Simulation summary

Q: What does DFT-LDA give for Ti<sub>3</sub>ZrSi<sub>3</sub>Ge (space group Pm) (-2.4% biaxial strain in the (001) plane)?
A: The calculated band gap is 0.00 eV.

Task: estimate the HSE06@PBE result for ordered In<sub>0.25</sub>Ga<sub>0.75</sub>Te (space group P3m1).
Answer: calculated band gap 0.91 eV

Task: estimate the r²SCAN result for delafossite RhCuO<sub>2</sub> (space group R-3m) (+1.5% shear strain between [0001] and [1-100]).
Answer: calculated band gap 1.01 eV
In experiments on RhCuO2 (R-3m), the optical gap is 1.9 eV (roughly, at an unstated temperature, by diffuse reflectance, on a powder).

Q: What does PBE0@PBE give for WO2Cl2 (space group Pmc21) (-1% uniaxial strain along [100])?
A: The calculated band gap is 3.94 eV.
Experiment gives unstrained WO2Cl2 (Cc) a band gap of 2.8 eV (UV-vis diffuse reflectance).

Task: estimate the HSE03 result for CrCuO<sub>2</sub> (space group C2/m) (at 20 GPa).
Answer: calculated band gap 2.84 eV
Measurements on CrCuO2 (R-3m) at ambient pressure find a band gap of 3.2 eV.

Q: What does optB88-vdW give for Zr3Mo2N5 (space group R-3m) (-1.5% biaxial strain in the (0001) plane)?
A: The calculated band gap is 0.00 eV.

Task: estimate the HSE06@PBE result for LaNaCs<sub>2</sub>Cl<sub>6</sub> (space group P4/mmm) (at 8 GPa).
Answer: calculated band gap 5.26 eV

Q: What does GGA-PBEsol give for Al<sub>2</sub>YKSb<sub>2</sub> (space group Pmm2) (at 3 GPa)?
A: The calculated band gap is 0.00 eV.

Q: What does GGA-PBE give for B20 RuSi?
A: The calculated band gap is 0.22 eV.
When RuSi (P213) is measured, the band gap is 0.26 eV (electrical transport).

Task: estimate the DFT-LDA result for tetragonal WO<sub>3</sub> (space group P4/ncc).
Answer: calculated band gap 0.67 eV
As measured, WO3 (P21/c) has a band gap of 2.7 eV (n-type).

Q: What does GGA-PBE give for Al<sub>6</sub>TaTi (space group Cmmm) (+3% biaxial strain in the (001) plane, other dimensions held)?
A: The calculated band gap is 0.00 eV.

Q: What does GGA-PBEsol give for CdS (space group Fm-3m) (on the lattice of MnS)?
A: The calculated band gap is 0.00 eV.
In the lab, unstrained CdS (wurtzite, P63mc) shows a band gap of 2.45 eV (direct).

Q: What does HSE give for ScGaN2 (space group P4/mmm)?
A: The calculated band gap is 0.58 eV.

Q: What does GGA-PBEsol give for MgSc (space group Pm-3m) (on the lattice of MgAg)?
A: The calculated band gap is 0.00 eV.

Q: What does GGA-PBEsol give for Cu<sub>5</sub>Co<sub>6</sub>Ru<sub>3</sub> (space group P3m1) (-0.5% uniaxial strain along [0001])?
A: The calculated band gap is 0.00 eV.

Q: What does PBE+rVV10L give for NbFeSe<sub>4</sub> (space group Cm) (-0.5% biaxial strain in the (100) plane)?
A: The calculated band gap is 0.00 eV.

Task: estimate the GGA-PBEsol result for ilmenite-type TiMgO<sub>3</sub> (-1% uniaxial strain along [11-20]).
Answer: calculated band gap 3.56 eV
Experiment gives unstrained TiMgO3 (R-3) a band gap of 3.7 eV (298 K).

Q: What does HSE06@PBE give for GaSBr (space group Pmmn) (-1.2% uniaxial strain along [010])?
A: The calculated band gap is 2.21 eV.

Q: What does DFT-LDA give for MnHgTe<sub>2</sub> (space group P-4m2) (+1.5% biaxial strain in the (001) plane)?
A: The calculated band gap is 0.42 eV.

Q: What does GLLB-SC give for ordered Si<sub>0.5</sub>Ge<sub>2.5</sub>N<sub>4</sub> (space group Pm) (+2.25% shear strain between [010] and [001])?
A: The calculated band gap is 4.18 eV.

Task: estimate the AM05 result for AlScO<sub>3</sub> (space group R32).
Answer: calculated band gap 4.39 eV

Task: estimate the r2SCAN+D3(BJ) result for ordered Sb<sub>2</sub>S<sub>1.5</sub>Te<sub>1.5</sub> (space group C2/m) (-1% biaxial strain in the (001) plane).
Answer: calculated band gap 0.00 eV

Q: What does GW (G₀W₀@PBE) give for IF<sub>3</sub> (space group Cmc2<sub>1</sub>)?
A: The calculated band gap is 4.85 eV.

Q: What does HSE03 give for Y2GeSiO7 (space group Cm)?
A: The calculated band gap is 5.85 eV.